- NbOI2Cl in #5: optB86b-vdW net magnetization 0.00 μB per atom
- MgAuGa in #189: DFT-r2SCAN planar-surface αs 28 %, plasmonic figure of merit −ε′/ε″ at 633 nm 0.69, reflectance R at λ = 633 nm 66 %, luminous transmittance in daylight (10 nm film) 23 %, variation of reflectance R with polarisation at 633 nm 16 points, second-highest principal plasma energy divided by the highest 0.87
- SrGaH5 in Pnma: DFT-HSE06 calculated E_gap 4.61 eV
- CsCu3TiTe4 in P21/m, temperature: 300: Boltzmann equation in PET-MAD, on a structure that the potential relaxed and DFT didn't relative weight of the Wigner coherence term in κ_lat at room temperature (BTE with an ML interatomic potential) 21 %, 4ph share of the total scattering rate of heat-carrying phonons at room temperature (phonon BTE with an ML potential) 16 %, cutoff MFP giving half of the total lattice thermal conductivity at room temperature by the BTE with a machine-learned force field 11.6 nm
- K3As in #194: vdW-DF-cx net magnetization 0.00 μB per atom
- BaAuGe in Imm2: DFT-PBEsol ρ(300 K) for 8 nm × 8 nm wire 67.1 μΩ·cm
- Sc2Se3 in Fddd: DFT-HSE06 volume per atom 24.2 Å³/atom
- TbNiAl4Ge2 in #166: DFT-r2SCAN (remark: 4f moments left out) net magnetization 0.00 μB per atom
- TlSe3Cl in #3: r2SCAN+rVV10 mass per unit volume 5.23 g/cm^3, cohesive energy (E_coh) 2.75 eV/atom
- Th3TlC in #221: DFT-r2SCAN net magnetization 0.00 μB per atom
- Mg2ZnAsN in #123: DFT-r2SCAN mass per unit volume 4.62 g/cm^3
- epsilon-Ti2N in #136: r2SCAN+rVV10 width of the spectral range with hyperbolic behavior 0.00 eV, C* value in CIELAB colour space 4, CIE L* 76, color coordinate a* -3, b* component in CIE L*a*b* color space 2, lowest principal plasma energy 3.17 eV
- KScSe2 in R-3m: r2SCAN+rVV10 frequency of the softest optical mode at the Brillouin-zone center 114 1/cm, highest zone-centre phonon wavenumber with the longitudinal-optical (LO) correction 299 1/cm
- NaGeAs in #186: DFT-HSE06 calculated E_gap 0.72 eV
- KNa2AgBr4 in #123: r2SCAN+rVV10 volume per atom 27.4 Å³/atom
- KPbBr3 in #148: r2SCAN+rVV10 formation energy -1.40 eV/atom
- WReTe2 in P-6: r2SCAN+rVV10 (remark: the magnetic order is undecided) net magnetization 0.05 μB per atom
- Na4Ti3OsO12 in #7: DFT-r2SCAN (remark: without LO-TO splitting) highest-frequency Γ mode without LO–TO splitting 887 1/cm
- Pd2As in #189: r2SCAN, from the optical spectrum plasma frequency ωp of the free electrons 4.01 eV
- Be4SbI5 in #25: r2SCAN+rVV10 with independent particles and HSE06's gap, at long wavelengths zero-frequency birefringence at the independent-particle level 0.024, static refractive index in the independent-particle approximation 2.29
- Cs2PtGe in #63: r2SCAN+rVV10 transport spin polarization (negative if minority spins dominate) 0.0 %, rms electron velocity at the Fermi level 2.55 10⁵ m/s, minimum plasma frequency over all directions 0.81 eV, product of bulk resistivity and electron mean free path 73.0 10⁻¹⁶ Ω m², ρ0λ along the optimal transport axis 36.4 10⁻¹⁶ Ω m², worst-axis ρλ product 146.9 10⁻¹⁶ Ω m²
- AgCuSe in #129: r2SCAN+rVV10 net magnetization 0.00 μB per atom
- HfTiF8 in Cmmm: rev-vdW-DF2 mass per unit volume 4.87 g/cm^3, formation energy ΔEcp relative to the most competing phases 85 meV atom⁻¹
- Ga2S3 in Imm2: r2SCAN+rVV10 formation energy -0.81 eV/atom; vs lab value: Ga2S3 (Cc): formation enthalpy = -516 kJ/mol, or -1.07 eV/atom (298 K, thermochemical tables)